γ-silicon nitride / vdW-DF3-opt2 / volume: 8.4 Å^3/atom [experiment: Si3N4 (P63/m): volume = 10.39 Å³/atom (200 K, diffraction)]
alpha-TeO2 (P41212) / BEEF-vdW / volume: 16.2 Å^3/atom [experiment: volume = 14.66 Å³/atom (diffraction)]
full-Heusler HfRu2Sn / r2SCAN+D3 / volume: 16.2 Å^3/atom
cubic lanthanum oxide / optB86b-vdW / volume: 18.2 Å^3/atom [experiment: volume = 18.62 Å³/atom (diffraction)]
Cu6Sn5 (C2/c) / HSE06+D3 / volume: 16.9 Å^3/atom [experiment: volume = 17.78 Å³/atom (diffraction)]
Na7Co2O6 (C2/c) / PBE+U / volume: 14.7 Å^3/atom [experiment: volume = 14.47 Å³/atom (diffraction)]
skutterudite rhodium triarsenide / r2SCANh / volume: 19.0 Å^3/atom [experiment: volume = 18.86 Å³/atom (diffraction)]
orthorhombic strontium hafnate (SrHfO3) (Pnma, orthorhombic) / r2SCANh / volume: 13.6 Å^3/atom
cubic trichromium silicide (Cr3Si) (Pm-3n, cubic) / r2SCANh / volume: 14.2 Å^3/atom [experiment: volume = 11.81 Å³/atom (diffraction)]
CoSb3 (Im-3) / HSE06 hybrid DFT / volume: 22.8 Å^3/atom [experiment: volume = 23.05 Å³/atom (diffraction)]
orthorhombic KO6Te2Y (Pnma, orthorhombic) / DFT-LDA / volume: 15.8 Å^3/atom [experiment: volume = 17.39 Å³/atom (298 K, diffraction)]
orthorhombic CdCs2Ge3Se8 (P2_12_12_1, orthorhombic) / r2SCAN+rVV10 / volume: 31.0 Å^3/atom [experiment: volume = 31.10 Å³/atom (293 K, diffraction)]
monoclinic KSb (P2_1/c, monoclinic) / vdW-DF3-opt2 / volume: 37.4 Å^3/atom [experiment: volume = 37.95 Å³/atom (diffraction)]
hexagonal perovskite Ba5Nb4O15 / vdW-DF-cx / volume: 14.1 Å^3/atom [experiment: volume = 14.28 Å³/atom (298 K, diffraction)]
sodalite-type Al6Ca4O16W (I-43m, cubic) / rVV10 / volume: 15.5 Å^3/atom [experiment: volume = 14.85 Å³/atom (diffraction)]
cubic strontium chloride / revPBE / volume: 30.4 Å^3/atom [experiment: volume = 28.23 Å³/atom (diffraction)]